Calculated properties

[DFT (PBEsol)] SnHgCu₂STe₃ (space group Cm, #8), ε_[010] = +2%, uniaxial: computed band gap = 0.00 eV
[hybrid DFT (HSE06)] Ge2TeSe6 (space group C2/m), +0.8% biaxial strain in the (010) plane: electronic DOS in a window of about ±0.2 eV centered on the Fermi energy = 0.069 states/eV per atom
[DFT (r2SCAN)] MoLi₂NaO₄ (space group I4̄2m, #121): mean atomic volume = 11.5 Å^3/atom
[BEEF-vdW] Ni₃Ir₇ (space group C2/m, #12) (remark: doubtful): net spin moment = 0.24 μ_B/atom
[SCAN] VCu₂NaS₄ (space group P4̄2m, #111): harmonic mean of the directional hole effective masses = 0.814 m_0
[DFT (PBEsol)] CoRuMo (space group P6₃/mmc, #194), ε_[11̄00] = +0.75%, uniaxial: mean atomic volume = 12.9 Å^3/atom
[DFT (LDA)] Al₆CuRh (space group P6̄m2, #187) (remark: doubtful: it includes the strain energy of another functional's geometry): E_f = -0.29 eV per atom
[PBEsol+DMFT] Co₆LaAs₂ (space group P4/mmm, #123): largest lasting magnetic moment of any d shell in the paramagnetic regime = 1.325 μB, maximum short-time (τ = 0) d-shell moment = 1.785 μB, quasi-particle mass in units of the bare band mass = 2.728
[SevenNet-0 (machine-learned potential)] Sn₆SiO₈ (space group F4̄3m, #216): mean atomic volume = 18.9 Å^3/atom; vs measured: Sn6SiO8 (P63mc): volume 18.77 Å³/atom (diffraction)
[DFT (r2SCAN)] Al₈Cu₄Rh₃Co (space group Imm2, #44), ε_biax = +1.5% in the (001) plane, all other strains zero: electronic DOS in a window of about ±0.4 eV centered on the Fermi energy = 0.131 states/eV per atom, average in-plane stress (σxx + σyy)/2 (tensile > 0) = 5.908 GPa
[DFT (PBEsol)] Ga₃Co₂Hf₃ (space group P6̄2m, #189): mean atomic volume = 15.9 Å^3/atom
[hybrid DFT (HSE06)] Ge3Sn2SeTe4 (space group Imm2), +3% biaxial strain in the (001) plane: longest Te bond length in the first coordination shell = 3.404 Å, out-of-plane strain ε⊥ for the (001) orientation = -2.010 %